Simulation summary

Crystal  Space group  Theory  Shear modulus of a randomly oriented polycrystal [GPa]  Aggregate Young's modulus [GPa]  Isotropic transverse contraction ratio  Elastic tensor component C11 [GPa]  Elastic tensor component C12 [GPa]  Elastic tensor component C13 [GPa]  experimental value
BeTe  F-43m  revPBE  39.4  94.7  0.203  92.6  33.6  33.6  BeTe (F-43m): C11 89 GPa (film, Raman frequencies of folded acoustic phonons)
MgCr2O4  Cmcm  revTPSS  99.8  256  0.283  352  133  82.8  -